Simulation summary

Compound & Space group & System & Method & Remark & Result & measured \\
\hline
orthorhombic LaSn$_3$Si$_3$ & Pmma, orthorhombic & - & DFT (r2SCAN) & - & ΔE$_f$ 0.0 eV per atom & - \\
tetragonal Ca$_2$C & P4$_2$/mnm, tetragonal & (201) facet & DFT (r2SCAN) & - & workfunction 2.6 eV & - \\
Sc2Ir5AlB2 & P4/mbm & compare: mixture & DFT (LDA) & - & volume in the local-density approximation 12.83 Å³/atom; LDA formation energy -0.946 eV per atom & - \\
monoclinic Zr$_4$IrSi$_4$ & C2/m, monoclinic & - & DFT (r2SCAN) & - & net magnetization 0.0 μ_B/atom & - \\
monoclinic NbV$_5$C$_3$ & C2/m, monoclinic & (001) facet & DFT (r2SCAN) & - & γ$_{surf}$ 2.8 J/m2 & - \\
Ag2AlIO6 & Fm-3m & - & r2SCAN+rVV10 & - & computed band gap E$_g$ 0.3 eV & - \\
orthorhombic Mg$_4$HfN$_4$ & Pnnm, orthorhombic & - & DFT (r2SCAN) & - & ΔE$_f$ -1.2 eV per atom & - \\
orthorhombic CoSi$_2$P$_3$ & Imm2, orthorhombic & - & DFT-PBEsol & - & shear modulus μ 43 GPa; E-modulus 114 GPa & - \\
monoclinic Al$_2$Se$_3$ & Cc, monoclinic & - & DFT (r2SCAN) & - & ΔE$_f$ -1.0 eV per atom & formation enthalpy -569 kJ/mol (298 K, thermochemical tables) \\
monoclinic PtTi$_2$Te$_4$ & Cm, monoclinic & - & r2SCAN+rVV10 & - & volume per atom 25 Å³/atom & - \\
monoclinic Ca$_2$MgO$_3$ & P2$_1$/m, monoclinic & - & DFT (r2SCAN) & - & mass per unit volume 3.43 g/cm^3; formation energy ΔE$_{cp}$ relative to the most competing phases 85 meV/atom; cohesive energy (E$_{coh}$) 5.45 eV per atom & - \\
monoclinic Ag$_3$In(PO$_4$)$_2$ & C2/m, monoclinic & - & hybrid DFT (HSE06) & - & computed min. direct gap 3.29 eV & - \\
orthorhombic TiW$_2$CoB$_3$ & Cmcm, orthorhombic & - & the RPA on formation and cohesion (on r2SCAN's orbitals) & from hcp Ti and ferromagnetic hcp Co & formation energy in the random phase approximation -0.58 eV per atom & - \\
CoZn & R-3m & - & r2SCAN+DMFT at 600 K with a fixed double counting, paramagnetic & - & DMFT spectral gap in the paramagnetic state 0.0 eV; largest DMFT instantaneous local moment m$_{inst}$ along the spin quantisation axis 1.45 μ_B; largest PM-state long-lived site magnetic moment along one axis calculated with DMFT 0.50 μ_B & - \\
rhombohedral Al$_3$CrO$_6$ & R$\bar{3}$, rhombohedral & - & hybrid DFT (HSE06) & - & computed min. direct gap 5.67 eV; mass per unit volume 4.34 g/cm^3; formation energy ΔE$_{cp}$ relative to the most competing phases 8 meV/atom & - \\
rhombohedral VMoS$_4$F & R3m, rhombohedral & - & r2SCAN+rVV10 & - & net magnetization 0.0 μ_B/atom & - \\
orthorhombic CoMn$_2$S$_3$ & Pmmn, orthorhombic & - & r2SCAN+rVV10 & - & ΔE$_f$ -0.7 eV per atom & - \\
monoclinic SnVF$_4$ & P2$_1$/c, monoclinic & - & r2SCAN+U+rVV10 & - & mass per unit volume 4.78 g/cm^3; formation energy ΔE$_{cp}$ relative to the most competing phases 28 meV/atom & - \\
monoclinic K$_3$SnOF$_5$ & P2$_1$, monoclinic & (10$\bar{1}$) facet & DFT (r2SCAN) & - & γ$_{surf}$ 0.3 J/m2 & - \\
MnWSiS6 & P21/c & - & r2SCAN+rVV10 & - & mass per unit volume 4.01 g/cm^3; formation energy ΔE$_{cp}$ relative to the most competing phases 20 meV/atom; cohesive energy (E$_{coh}$) 4.71 eV per atom & - \\
millerite (NiS) & R3m, rhombohedral & - & DFT (r2SCAN) & - & mass per unit volume 5.43 g/cm^3; formation energy ΔE$_{cp}$ relative to the most competing phases 32 meV/atom; cohesive energy (E$_{coh}$) 4.26 eV per atom; DOS at the Fermi level 0.38 per eV per atom & density 5.4 g/cm³ (millerite, specific gravity of mineral), cohesive energy 4.12 eV per atom (millerite) \\
Pt2GaSe5F & Cmc21 & - & r2SCAN+rVV10 & - & volume per atom 21 Å³/atom & - \\
rhombohedral MoAl$_4$C$_3$ & R$\bar{3}$m, rhombohedral & - & DFT (r2SCAN) & - & volume per atom 12 Å³/atom & - \\
triclinic TiSi$_2$O$_5$ & P1, triclinic & - & r2SCAN+U & - & ΔE$_f$ -3.0 eV per atom & - \\